Simulation summary

At the PBEsol+SOC level, L12 Ni3Fe in Pm-3m shows a density of electronic states g(E) within roughly 0.4 eV on either side of the Fermi level of 0.913 states/eV per atom, a largest on-site spin moment of 2.856 Bohr magnetons and a magnitude of the largest atomic orbital magnetic moment of 0.056 Bohr magnetons. In the lab, Ni3Fe (Pm-3m) shows an ordered moment of 3 μB (for Fe, ordered alloy, approximate value, neutron scattering). According to optB86b-vdW, NiPt5Cu4Ga2 in C2/m (at 12 GPa) has a density of electronic states g(E) within roughly 0.4 eV on either side of the Fermi level of 0.409 states/eV per atom. According to SCAN, Hf3ZrTi2N6 in P-6m2, #187 has a density of electronic states g(E) within roughly 0.4 eV on either side of the Fermi level of 0.278 states/eV per atom. According to r2SCAN+D3(BJ)-ATM, TiTaCu4 in Immm, #71 has a density of electronic states g(E) within roughly 0.4 eV on either side of the Fermi level of 0.391 states/eV per atom. At the HISS level, La4Au3Ge in Pmm2, #25 shows a density of electronic states g(E) within roughly 0.4 eV on either side of the Fermi level of 0.695 states/eV per atom. According to DFT (r2SCAN), In3AlPNSb2 in Pm has a density of electronic states g(E) within roughly 0.4 eV on either side of the Fermi level of 0.111 states/eV per atom and a highest Γ-point phonon frequency of the simulation cell of 648.6 1/cm. According to DFT (LDA), Sc3Sb2Te in Immm, #71 has a density of electronic states g(E) within roughly 0.4 eV on either side of the Fermi level of 0.414 states/eV per atom. According to hybrid DFT (HSE06), Zn7Se2Te5 in C2/m, #12 has a density of electronic states g(E) within roughly 0.4 eV on either side of the Fermi level of 0.118 states/eV per atom. According to mTASK, Hf2SnSTeSe4 in P1, #1 has a density of electronic states g(E) within roughly 0.4 eV on either side of the Fermi level of 0.162 states/eV per atom. According to DFT (r2SCAN), La3Cu2 in Fmmm has a density of electronic states g(E) within roughly 0.4 eV on either side of the Fermi level of 1.054 states/eV per atom. According to DFT-PBEsol, Co2NiGa3 in P4/mmm has a density of electronic states g(E) within roughly 0.4 eV on either side of the Fermi level of 0.546 states/eV per atom. At the PBEsol+SOC level, eta-Mn3N2 in I4/mmm shows a density of electronic states g(E) within roughly 0.4 eV on either side of the Fermi level of 0.516 states/eV per atom, a largest on-site spin moment of 3.165 Bohr magnetons and a magnitude of the largest atomic orbital magnetic moment of 0.014 Bohr magnetons. Experimentally, Mn3N2 (I4/mmm) has an ordered moment of 3.4 μB (for Mn, 11 K, neutron powder diffraction). According to DFT (r2SCAN), BaNiSO in Cmcm has a density of electronic states g(E) within roughly 0.4 eV on either side of the Fermi level of 0.619 states/eV per atom, a shear modulus (VRH average) of 35.68 GPa, an E_VRH of 91.46 GPa, a highest Γ-point phonon frequency of the simulation cell of 517.4 1/cm, a ν (Hill average) of 0.281 and a longitudinal wave velocity of the polycrystalline aggregate of 4.623 km/s. According to DFT (LDA), SnPb5C4Ge2 in P1, #1 has a density of electronic states g(E) within roughly 0.4 eV on either side of the Fermi level of 0.120 states/eV per atom and an excess enthalpy over a mechanical mixture of Imm2 Pb3C2Ge and Imm2 Sn3C2Ge of 1.008 meV atom⁻¹. At the rev-vdW-DF2 level, La3YSc4Sb4 in I4mm, #107 (shear strain of +1.8% between the [001] and [100] directions) shows a density of electronic states g(E) within roughly 0.4 eV on either side of the Fermi level of 1.186 states/eV per atom. At the optB88-vdW level, WB2 in Cmmm shows a density of electronic states g(E) within roughly 0.4 eV on either side of the Fermi level of 0.453 states/eV per atom. According to hybrid DFT (HSE06), YHfSb in I4/mmm, #139 has a density of electronic states g(E) within roughly 0.4 eV on either side of the Fermi level of 0.743 states/eV per atom. According to HSEsol, Rh2PdAuNi4Ge4 in I4mm (+0.8% biaxial strain in the (001) plane) has a density of electronic states g(E) within roughly 0.4 eV on either side of the Fermi level of 0.185 states/eV per atom, a strain energy of 1.553 meV atom⁻¹ and a mean in-plane stress σ∥ (positive = tensile) of 2.344 GPa. At the DFT (LDA) level, Ta4Rh3Au5 in Cm, #8 shows a density of electronic states g(E) within roughly 0.4 eV on either side of the Fermi level of 0.709 states/eV per atom. At the r2SCAN+rVV10 level, W3TaSe4Te4 in Pmm2, #25 shows a density of electronic states g(E) within roughly 0.4 eV on either side of the Fermi level of 0.244 states/eV per atom. According to BEEF-vdW, AuAg3 in Fmmm, #69 has a density of electronic states g(E) within roughly 0.4 eV on either side of the Fermi level of 0.274 states/eV per atom. At the TM level, TaMoSi4C6 in P3m1, #156 shows a density of electronic states g(E) within roughly 0.4 eV on either side of the Fermi level of 0.323 states/eV per atom. According to DFT (r2SCAN), NbTaSi in I4/mmm, #139 has a density of electronic states g(E) within roughly 0.4 eV on either side of the Fermi level of 0.494 states/eV per atom and a highest Γ-point phonon frequency of the simulation cell of 391.2 1/cm. According to DFT (r2SCAN), Mn4Zn3GaPb4 in Amm2, #38 (remark: not the ground state) has a density of electronic states g(E) within roughly 0.4 eV on either side of the Fermi level of 0.485 states/eV per atom, a spin polarization near the Fermi level of -30.19 % and a largest on-site spin moment of 3.884 Bohr magnetons.